CdZnS2 in P3m1, +2% (0001) biaxial strain
functional: PBEsol
lattice constant a: 4.011 Å
lattice constant c: 12.85 Å
density: 4.490 g/cm³
mean distance to the nearest neighbour: 2.398 Å
shortest distance from Cd to its first shell of neighbours: 2.492 Å
longest distance from Cd to its first shell of neighbours: 2.516 Å

SiZrTa2O8 in P-4m2
functional: PBE
lattice constant a: 3.526 Å
lattice constant c: 10.44 Å
density: 7.797 g/cm³
mean distance to the nearest neighbour: 2.005 Å

ErFe10Si2 in Immm
functional: PBE
lattice constant a: 4.733 Å
lattice constant b: 8.268 Å
lattice constant c: 8.321 Å

SnCSi2O8 in C2, under 6 GPa
functional: PBE
lattice constant a: 6.186 Å
lattice constant b: 6.233 Å
lattice constant c: 6.989 Å
density: 3.881 g/cm³
mean distance to the nearest neighbour: 1.561 Å
shortest distance from Si to its first shell of neighbours: 1.629 Å

BiSbO2Te2 in Cmmm, under 1.5 GPa
functional: PBE
lattice constant a: 7.324 Å
lattice constant b: 11.90 Å
lattice constant c: 3.306 Å
density: 7.125 g/cm³
mean distance to the nearest neighbour: 2.461 Å
shortest distance from O to its first shell of neighbours: 2.148 Å

Sn2CSi in R3m, +0.5% biaxial strain in the (0001) plane
functional: PBE
lattice constant a: 3.940 Å
lattice constant c: 19.67 Å
density: 5.228 g/cm³
mean distance to the nearest neighbour: 2.176 Å
shortest distance from Si to its first shell of neighbours: 1.897 Å
longest distance from Si to its first shell of neighbours: 1.897 Å

Pd3ZnO4 in Pm-3n
functional: PBE
lattice constant a: 5.747 Å
density: 7.848 g/cm³
mean distance to the nearest neighbour: 2.089 Å

monoclinic BaBiO3 in C2/m, under uniaxial strain of -0.5% in the [010] direction
functional: r2SCAN
lattice constant a: 10.65 Å
lattice constant b: 6.119 Å
lattice constant c: 6.219 Å
density: 7.921 g/cm³
mean distance to the nearest neighbour: 2.258 Å
shortest distance from Bi to its first shell of neighbours: 2.124 Å
lab value: BaBiO3 (monoclinic distorted perovskite, C2/m): a = 6.182, b = 6.136, c = 8.663 Å (ceramic, 300 K, X-ray powder diffraction, on the paper's own axes); unstrained BaBiO3 (orthorhombic): density = 7.88 g/cm³

Nb3V3C4 in P4mm, under 2.5 GPa
functional: r2SCAN
lattice constant a: 3.103 Å
lattice constant c: 12.19 Å
density: 6.788 g/cm³
mean distance to the nearest neighbour: 2.032 Å
mean distance from the V site to its first shell of neighbours: 2.084 Å

TiSi2O6 in C2, +0.75% (001) biaxial strain
functional: PBE
lattice constant a: 9.544 Å
lattice constant b: 5.090 Å
lattice constant c: 5.751 Å
density: 2.378 g/cm³
mean distance to the nearest neighbour: 1.653 Å
shortest distance from Ti to its first shell of neighbours: 1.814 Å

RbAlPBr in Cc
functional: PBEsol
lattice constant a: 7.606 Å
lattice constant b: 12.03 Å
lattice constant c: 5.903 Å
density: 2.976 g/cm³
mean distance to the nearest neighbour: 2.650 Å
β of the conventional cell: 112.7 °

Ti6Ni16Si7 in Fm-3m
functional: PBE
lattice constant a: 11.17 Å
lab value: a = 11.257 Å (powder X-ray diffraction)

La2ScAlO6 in R-3, +1.6% (0001) biaxial strain
functional: PBEsol
lattice constant a: 5.645 Å
lattice constant c: 13.22 Å
density: 6.086 g/cm³
mean distance to the nearest neighbour: 2.043 Å
shortest distance from O to its first shell of neighbours: 1.929 Å
longest distance from O to its first shell of neighbours: 2.089 Å

InGaSc2N4 in P3m1, P3m1 site ordering, fraction of unlike pairs = 40%
functional: PBEsol
lattice constant a: 3.452 Å
lattice constant c: 10.64 Å
density: 4.997 g/cm³
mean distance to the nearest neighbour: 2.043 Å

HfSi in P63/mmc, under 6 GPa
functional: PBE
lattice constant a: 3.655 Å
lattice constant c: 6.627 Å
density: 8.949 g/cm³
mean distance to the nearest neighbour: 2.683 Å
shortest distance from Hf to its first shell of neighbours: 2.683 Å
longest distance from Hf to its first shell of neighbours: 2.683 Å
lab value: HfSi (FeB type, Pnma) at ambient pressure: density = 10.27 g/cm³

Au4CuAgSn6 in P3m1
functional: PBEsol
lattice constant a: 4.298 Å
lattice constant c: 16.32 Å
density: 10.63 g/cm³
mean distance to the nearest neighbour: 2.744 Å

Sr2Cu3O4Br2 in I4/mmm, under uniaxial strain of +0.5% in the [001] direction
functional: PBEsol
lattice constant a: 5.446 Å
lattice constant c: 13.43 Å
density: 4.917 g/cm³
mean distance to the nearest neighbour: 2.273 Å
shortest distance from Sr to its first shell of neighbours: 2.604 Å
longest distance from Sr to its first shell of neighbours: 2.604 Å
lab value: unstrained Sr2Cu3O4Br2 (I4/mmm): a = 5.489, c = 13.306 Å (diffraction)

RbNaMnO2 in Cccm
functional: PBE+U
lattice constant a: 9.690 Å
lattice constant b: 10.16 Å
lattice constant c: 6.982 Å

Hf2Ta3V2C7 in R3m, +2.4% biaxial strain in the (0001) plane
functional: PBEsol
lattice constant a: 3.204 Å
lattice constant c: 52.02 Å
density: 11.70 g/cm³
mean distance to the nearest neighbour: 2.206 Å
shortest distance from Hf to its first shell of neighbours: 2.251 Å
longest distance from Hf to its first shell of neighbours: 2.315 Å

Na2Co2Ge2O7 in Ama2
functional: PBE+U
lattice constant a: 14.30 Å
lattice constant b: 9.571 Å
lattice constant c: 5.281 Å

MoReS2Te2 in P-6m2
functional: PBE+D3(BJ)
lattice constant a: 3.244 Å
lattice constant c: 12.96 Å
density: 8.453 g/cm³
mean distance to the nearest neighbour: 2.563 Å

Ti2CO2 in I-4m2
functional: PBEsol
lattice constant a: 3.263 Å
lattice constant c: 11.84 Å
density: 3.679 g/cm³
mean distance to the nearest neighbour: 1.873 Å
shortest distance from C to its first shell of neighbours: 2.034 Å
longest distance from C to its first shell of neighbours: 2.034 Å

Ge2SiN4 in P21/m
functional: PBEsol
lattice constant a: 7.879 Å
lattice constant b: 3.022 Å
lattice constant c: 7.911 Å
density: 4.650 g/cm³
mean distance to the nearest neighbour: 1.777 Å
β of the conventional cell: 119.6 °

Sn2S3Se in Ima2, -1% (001) biaxial strain
functional: PBEsol
lattice constant a: 7.402 Å
lattice constant b: 10.35 Å
lattice constant c: 7.391 Å
density: 4.841 g/cm³
mean distance to the nearest neighbour: 2.587 Å
shortest distance from Sn to its first shell of neighbours: 2.567 Å